{"compound": "stannite Cu2HgSiTe4", "space_group": "I-42m", "method": "PBEsol+U", "cell volume per atom [Å³/atom]": 27.4}
{"compound": "rhombohedral Si3C", "space_group": "R-3m", "method": "HSEsol", "cell volume per atom [Å³/atom]": 14.5}
{"compound": "reidite (ZrSiO4)", "system": "(001) plane strained biaxially by +0.8%", "method": "rigid-ion Morse (force field)", "cell volume per atom [Å³/atom]": 10.0, "measured": "unstrained ZrSiO4 (I41/a): volume 9.81 Å³/atom (diffraction)"}
{"compound": "trigonal InAl2BP4", "space_group": "P3m1", "method": "MACE-MPA-0 (machine-learned potential)", "cell volume per atom [Å³/atom]": 19.9}
{"compound": "orthorhombic AgAlSe2", "space_group": "Pmn21", "method": "HSEsol", "theoretical energy band gap [eV]": 0.66, "measured": "AgAlSe2 (I-42d): band gap 2.7 eV (powder, diffuse reflectance)"}
{"compound": "hexagonal ScAl2N3", "space_group": "P-6m2", "system": "uniaxially strained by +1.5% along [1-100], zero transverse strain", "method": "HSE06", "mean nearest-neighbor separation [angstrom]": 1.995, "shortest Al nearest-neighbour distance [angstrom]": 1.963, "distance from aluminum to the furthest atom in its first coordination sphere [angstrom]": 2.185}
{"compound": "orthorhombic TiTaCu2", "space_group": "Pmmm", "method": "PBEsol", "K0 [GPa]": 166}
{"compound": "rhombohedral Ba2LaTaSe6", "space_group": "R-3", "method": "vdW-DF2", "remark": "without LO-TO splitting", "highest-frequency Γ mode without LO–TO splitting [1/cm]": 227}
{"compound": "Sr2CrNbO6", "space_group": "C2/m", "system": "+1% uniaxial strain along [010]", "method": "HSE06", "remark": "not the ground state", "net magnetic moment μ [μB per atom]": 0.30}
{"compound": "orthorhombic NbMo2Ir", "space_group": "Ama2", "method": "HSE06", "theoretical energy band gap [eV]": 0.00}
{"compound": "Ni3Pd", "space_group": "I4/mmm", "system": "on the lattice of Pt3Pd", "method": "HSE06", "remark": "doubtful: the run may have ended in a false, metastable or unconverged electronic or spin state; without LO-TO splitting", "highest-frequency Γ mode without LO–TO splitting [1/cm]": 220}
{"compound": "rhombohedral VSTe", "space_group": "R-3m", "method": "HSE06+D3(BJ)", "c13 [GPa]": 12.59, "c33 [GPa]": 57.55, "c44 [GPa]": 22.11, "largest local magnetic moment (spin contribution) [μB]": 1.709, "Hill-averaged Poisson ratio": 0.314}
{"compound": "FeNi2Se4", "space_group": "C2/m", "method": "optB86b-vdW", "net magnetic moment μ [μB per atom]": 0.29}
{"compound": "monoclinic Mg2CdSc6In3", "space_group": "C2/m", "method": "SOGGA11", "cell volume per atom [Å³/atom]": 23.9}
{"compound": "tetragonal CaPtBN", "space_group": "P4/nmm", "method": "rMS-RPBEl", "remark": "doubtful: it includes the strain energy of another functional's geometry", "E_f [eV/atom]": -0.94}
{"compound": "rhombohedral Hf2Mn3Fe", "space_group": "R-3m", "system": "+2% uniaxial strain parallel to [0001]", "method": "PBEsol", "minimum optical phonon frequency ω_min at the Γ point (imaginary modes negative) [1/cm]": 139.1}
{"compound": "AlGeTe3", "space_group": "P-31m", "method": "LDA", "remark": "without LO-TO splitting", "highest-frequency Γ mode without LO–TO splitting [1/cm]": 291}
{"compound": "tetragonal BaPdSnSi2", "space_group": "I4mm", "method": "PBEsol", "minimum optical phonon frequency ω_min at the Γ point (imaginary modes negative) [1/cm]": 85.15}
{"compound": "tetragonal Ti4PtPd", "space_group": "P4/mmm", "method": "HSE06", "cell volume per atom [Å³/atom]": 15.8}
{"compound": "trigonal KGeP", "space_group": "P3m1", "method": "PET-OMat-S+D3(BJ) (machine-learned potential)", "arithmetic mean of the Voigt and Reuss shear moduli [GPa]": 21.84, "VRH-averaged elastic modulus E [GPa]": 54.46, "c11 [GPa]": 80.27, "c12 [GPa]": 16.92, "c13 [GPa]": 18.14, "c33 [GPa]": 58.93}
{"compound": "FeMn4", "space_group": "I4/m", "system": "at 12 GPa", "method": "r2SCAN+SOC", "net magnetic moment μ [μB per atom]": 0.00}
{"compound": "orthorhombic CaLaPdZn2", "space_group": "Imm2", "system": "(100) plane strained biaxially by +1.2%", "method": "r2SCAN", "distance from lanthanum to the furthest atom in its first coordination sphere [angstrom]": 3.861, "ε⊥ (normal to the (100) plane) [%]": -0.855}
{"compound": "cubic Rb3OI", "space_group": "Pm-3m", "method": "LDA", "directional harmonic mean hole mass ⟨1/mh*⟩⁻¹ [m₀]": 0.879, "arithmetic mean of the Voigt and Reuss shear moduli [GPa]": 13.73, "VRH-averaged elastic modulus E [GPa]": 34.27, "c11 [GPa]": 48.55, "c12 [GPa]": 9.73}
{"compound": "Cu3Au-type NbIr3", "system": "+3% uniaxial strain parallel to [110]", "method": "LDA", "cell volume per atom [Å³/atom]": 14.7, "measured": "unstrained NbIr3 (Pm-3m): volume 14.72 Å³/atom (diffraction)"}